Experiment gives NbC (Fm-3m) a Debye temperature of 761 K (calorimetric, per gram-atom of alloy, low-temperature heat capacity). At the AM05 level, rock-salt niobium carbide (space group #225) shows a longitudinal sound speed of 8.81 km s⁻¹, a transverse acoustic velocity of 5.25 km s⁻¹ and a Debye temperature θ$_D$ of 774 K. When LaV2Al20 (Fd-3m) is measured, the Debye temperature is 510 K (calorimetric, approximate value, specific heat). At the vdW-DF-cx level, LaV$_2$Al$_{20}$ (space group #227) shows a longitudinal sound speed of 7.19 km s⁻¹, a transverse acoustic velocity of 4.28 km s⁻¹ and a Debye temperature θ$_D$ of 552 K. At the optB86b-vdW level, NiTa2O6 (space group P42/mnm) shows a longitudinal sound speed of 6.09 km s⁻¹, a transverse acoustic velocity of 3.19 km s⁻¹ and a Debye temperature θ$_D$ of 461 K. In experiments on BaSn5 (P6/mmm), the Debye temperature is 182 K (roughly, from the low-temperature heat capacity, on a single crystal). At the vdW-DF-cx level, BaSn$_5$ (space group #191) shows a longitudinal sound speed of 3.10 km s⁻¹, a transverse acoustic velocity of 1.64 km s⁻¹ and a Debye temperature θ$_D$ of 175 K. Experiment gives Mo (Im-3m) a longitudinal speed of sound of 6.29 km/s (293 K), a transverse speed of sound of 3.48 km/s and a Debye temperature of 460 K (bcc). According to BLYP, bcc molybdenum has a longitudinal sound speed of 6.17 km s⁻¹, a transverse acoustic velocity of 3.22 km s⁻¹ and a Debye temperature θ$_D$ of 419 K. As measured, FePt (L1_0, P4/mmm) has a Debye temperature of 340 K (correlated Debye model). At the DFT-LDA level, fct iron platinum shows a longitudinal sound speed of 5.03 km s⁻¹, a transverse acoustic velocity of 2.74 km s⁻¹ and a Debye temperature θ$_D$ of 385 K. When YNi2B2C (I4/mmm) is measured, the Debye temperature is 490 K (calorimetric, specific heat). According to r²SCAN, YNi$_2$B$_2$C (yttrium nickel borocarbide) (space group #139) has a longitudinal sound speed of 7.00 km s⁻¹, a transverse acoustic velocity of 3.63 km s⁻¹ and a Debye temperature θ$_D$ of 544 K. As measured, CoSe2 (Pa-3) has a Debye temperature of 345 K (calorimetric, low-temperature specific heat). According to r2SCAN+rVV10, cubic cobalt diselenide has a longitudinal sound speed of 4.91 km s⁻¹, a transverse acoustic velocity of 2.90 km s⁻¹ and a Debye temperature θ$_D$ of 374 K. Experiment gives V2CAs (P63/mmc) a Debye temperature of 444 K (211 MAX phase, calorimetric). According to BLYP, V2CAs (space group P63/mmc) has a longitudinal sound speed of 7.03 km s⁻¹, a transverse acoustic velocity of 4.00 km s⁻¹ and a Debye temperature θ$_D$ of 569 K. As measured, HfRh3 (Pm-3m) has a Debye temperature of 400 K (Cu3Au type, calorimetric, annealed 3 h at 1700 °C, low-temperature specific heat). At the PBE+D3 level, Cu3Au-type HfRh$_3$ shows a longitudinal sound speed of 5.48 km s⁻¹, a transverse acoustic velocity of 3.06 km s⁻¹ and a Debye temperature θ$_D$ of 409 K. As measured, NaBr (Fm-3m) has a longitudinal speed of sound of 3.33 km/s (rock salt, 300 K, Hill average of single-crystal elastic constants, ultrasonic pulse), a transverse speed of sound of 1.912 km/s (NaCl structure, polycrystal, derived from elastic constants and density, VRH average) and a Debye temperature of 225 K (cubic, single crystal). According to RPBE, rock-salt sodium bromide has a longitudinal sound speed of 3.18 km s⁻¹, a transverse acoustic velocity of 1.84 km s⁻¹ and a Debye temperature θ$_D$ of 196 K. In the lab, SrF2 (Fm-3m) shows a longitudinal speed of sound of 5.248 km/s (fluorite, 295 K, Hill average of single-crystal constants, ultrasonic pulse), a transverse speed of sound of 2.845 km/s (300 K, Hill average of single-crystal elastic constants) and a Debye temperature of 372.8 K (fluorite, 300 K, from elastic constants, Hill average of single-crystal constants, ultrasonic pulse). At the SCAN level, cubic strontium fluoride (space group #225) shows a longitudinal sound speed of 5.50 km s⁻¹, a transverse acoustic velocity of 2.94 km s⁻¹ and a Debye temperature θ$_D$ of 388 K. Measurements on Os (P63/mmc) find a longitudinal speed of sound of 5750 m/s, or 5.75 km/s (polycrystal, 293 K), a transverse speed of sound of 3340 m/s (hcp) and a Debye temperature of 500 K (hexagonal). At the OFR2 level, hexagonal close-packed osmium shows a longitudinal sound speed of 5.94 km s⁻¹, a transverse acoustic velocity of 3.48 km s⁻¹ and a Debye temperature θ$_D$ of 478 K. As measured, Ca3Al2Si3O12 (Ia-3d) has a longitudinal speed of sound of 9.31 km/s (grossular (garnet)), a transverse speed of sound of 5.453 km/s (grossular garnet, 300 K, isotropic average from elastic moduli) and a Debye temperature of 824 K (grossular garnet, 300 K). According to RPBE, Ca$_3$Al$_2$Si$_3$O$_{12}$ garnet has a longitudinal sound speed of 8.79 km s⁻¹, a transverse acoustic velocity of 5.18 km s⁻¹ and a Debye temperature θ$_D$ of 768 K. As measured, GaS (P63/mmc) has a Debye temperature of 215 K (hexagonal). According to GGA-PBEsol, beta-gallium(II) sulfide (space group #194) has a longitudinal sound speed of 3.31 km s⁻¹, a transverse acoustic velocity of 1.99 km s⁻¹ and a Debye temperature θ$_D$ of 171 K. Experimentally, SnO2 (P42/mnm) has a longitudinal speed of sound of 7.062 km/s (rutile, 298 K, Hill average from single-crystal constants, ultrasonic pulse), a transverse speed of sound of 3.818 km/s (rutile, 298 K, Hill average from single-crystal constants, ultrasonic pulse) and a Debye temperature of 563 K (rutile). At the RPBE level, rutile SnO2 (space group P42/mnm) shows a longitudinal sound speed of 6.41 km s⁻¹, a transverse acoustic velocity of 3.55 km s⁻¹ and a Debye temperature θ$_D$ of 490 K. In experiments on RbI (Fm-3m), the longitudinal speed of sound is 2.24 km/s (298 K), the transverse speed of sound is 1.16 km/s (B1, polycrystal) and the Debye temperature is 108 K (NaCl structure, 298 K, from elastic constants, from room-temperature elastic constants). At the GGA-PBE level, B1 rubidium iodide shows a longitudinal sound speed of 2.17 km s⁻¹, a transverse acoustic velocity of 1.20 km s⁻¹ and a Debye temperature θ$_D$ of 103 K. Experiment gives V3Ga (Pm-3n) a Debye temperature of 310 K (0 K, calorimetric, argon-quenched from 1250 °C). According to rVV10, A15 vanadium-gallium (space group #223) has a longitudinal sound speed of 5.46 km s⁻¹, a transverse acoustic velocity of 1.77 km s⁻¹ and a Debye temperature θ$_D$ of 248 K. In the lab, Zr2Ni (I4/mcm) shows a longitudinal speed of sound of 4.3 km/s (tetragonal CuAl2-type, 300 K, ultrasonic sound velocity), a transverse speed of sound of 1.801 km/s (tetragonal CuAl2-type, 300 K, ultrasonic sound velocity) and a Debye temperature of 240 K (polycrystal, calorimetric, relaxation calorimetry). At the rVV10 level, C16 Zr$_2$Ni (space group #140) shows a longitudinal sound speed of 4.57 km s⁻¹, a transverse acoustic velocity of 1.72 km s⁻¹ and a Debye temperature θ$_D$ of 214 K. Experiment gives ZnO (P63mc) a longitudinal speed of sound of 6.4 km/s (300 K), a transverse speed of sound of 3 km/s and a Debye temperature of 416 K (wurtzite, extrapolated to 0 K). At the PBE+D3 level, zincite (zinc oxide) shows a longitudinal sound speed of 5.80 km s⁻¹, a transverse acoustic velocity of 2.65 km s⁻¹ and a Debye temperature θ$_D$ of 387 K. When NaI (Fm-3m) is measured, the longitudinal speed of sound is 2.731 km/s (NaCl structure, polycrystal, derived from elastic constants and density, VRH average), the transverse speed of sound is 1.518 km/s (NaCl structure, polycrystal, derived from elastic constants and density, VRH average) and the Debye temperature is 164 K (rocksalt, calorimetric, low-temperature limit). According to SCAN, NaCl-type sodium iodide has a longitudinal sound speed of 2.84 km s⁻¹, a transverse acoustic velocity of 1.63 km s⁻¹ and a Debye temperature θ$_D$ of 166 K. Experimentally, YbB6 (Pm-3m) has a Debye temperature of 763 K. According to GGA-PBEsol, YbB$_6$ (ytterbium hexaboride) (space group #221) has a longitudinal sound speed of 6.80 km s⁻¹, a transverse acoustic velocity of 3.73 km s⁻¹ and a Debye temperature θ$_D$ of 517 K. Experiment gives Ti (P63/mmc) a longitudinal speed of sound of 6.33 km/s (polycrystal, 293 K), a transverse speed of sound of 3.12 km/s (commercially pure) and a Debye temperature of 415 K (α, A3). At the vdW-DF3-opt2 level, α-titanium shows a longitudinal sound speed of 6.17 km s⁻¹, a transverse acoustic velocity of 3.14 km s⁻¹ and a Debye temperature θ$_D$ of 408 K. In experiments on Y3Ga5O12 (Ia-3d), the Debye temperature is 584.5 K (garnet). At the revTPSS level, Y$_3$Ga$_5$O$_{12}$ (yttrium gallium garnet) (space group #230) shows a longitudinal sound speed of 6.93 km s⁻¹, a transverse acoustic velocity of 3.78 km s⁻¹ and a Debye temperature θ$_D$ of 553 K. In experiments on Ti2CS (P63/mmc), the longitudinal speed of sound is 8180 m/s (polycrystal), the transverse speed of sound is 5.2 km/s (hexagonal 211 MAX phase, ceramic, 300 K, ultrasonic echo-pulse) and the Debye temperature is 765 K (hexagonal 211 MAX phase, ceramic, calorimetric, specific heat). At the r2SCAN+D3 level, Ti$_2$CS (space group #194) shows a longitudinal sound speed of 9.10 km s⁻¹, a transverse acoustic velocity of 5.58 km s⁻¹ and a Debye temperature θ$_D$ of 793 K. In the lab, B4C (R-3m) shows a transverse speed of sound of 8.87 km/s (ceramic, ultrasonic). In the lab, B4C (rhombohedral, R-3m) shows a longitudinal speed of sound of 13780 m/s (300 K, nominally B4C) and a Debye temperature of 1300 K. At the LAK level, B4C (space group Cm) shows a longitudinal sound speed of 14.6 km s⁻¹, a transverse acoustic velocity of 9.37 km s⁻¹ and a Debye temperature θ$_D$ of 1574 K. Measurements on GaAs (F-43m) find a longitudinal speed of sound of 5.15 km/s (acoustic velocity for backward Brillouin scattering), a transverse speed of sound of 3.35 km/s (300 K) and a Debye temperature of 346 K (zincblende, from elastic constants). According to BEEF-vdW, zinc-blende GaAs (space group F-43m) has a longitudinal sound speed of 4.67 km s⁻¹, a transverse acoustic velocity of 2.81 km s⁻¹ and a Debye temperature θ$_D$ of 318 K. As measured, Tc (P63/mmc) has a longitudinal speed of sound of 6220 m/s (hcp, polycrystal, 298 K), a transverse speed of sound of 3270 m/s (hcp, polycrystal, 298 K) and a Debye temperature of 422 K (hexagonal). At the DFT-LDA level, hcp Tc (space group P63/mmc) shows a longitudinal sound speed of 6.84 km s⁻¹, a transverse acoustic velocity of 3.64 km s⁻¹ and a Debye temperature θ$_D$ of 505 K. In the lab, Bi2Se3 (R-3m) shows a Debye temperature of 182 K (calorimetric, low-temperature specific heat). According to DFT-LDA, rhombohedral bismuth selenide has a longitudinal sound speed of 3.14 km s⁻¹, a transverse acoustic velocity of 1.81 km s⁻¹ and a Debye temperature θ$_D$ of 192 K. Measurements on Gd3Ga5O12 (Ia-3d) find a longitudinal speed of sound of 6.393 km/s (garnet, single crystal, 298 K, Hill average of single-crystal constants, adiabatic, ultrasonic pulse), a transverse speed of sound of 3.529 km/s (garnet, single crystal, 298 K, Hill average of single-crystal constants, adiabatic, ultrasonic pulse) and a Debye temperature of 520 K. According to vdW-DF3-opt2, gadolinium gallium garnet (Gd$_3$Ga$_5$O$_{12}$) has a longitudinal sound speed of 6.18 km s⁻¹, a transverse acoustic velocity of 3.37 km s⁻¹ and a Debye temperature θ$_D$ of 489 K. As measured, NbB (Cmcm) has a Debye temperature of 566 K (calorimetric, traces of Nb3B2, low-temperature specific heat). According to r2SCAN+rVV10, CrB-type niobium monoboride has a longitudinal sound speed of 8.61 km s⁻¹, a transverse acoustic velocity of 5.31 km s⁻¹ and a Debye temperature θ$_D$ of 774 K. As measured, CdSiP2 (I-42d) has a Debye temperature of 282 K (chalcopyrite). According to vdW-DF2, CdSiP$_2$ (cadmium silicon phosphide) (space group #122) has a longitudinal sound speed of 5.52 km s⁻¹, a transverse acoustic velocity of 3.18 km s⁻¹ and a Debye temperature θ$_D$ of 365 K.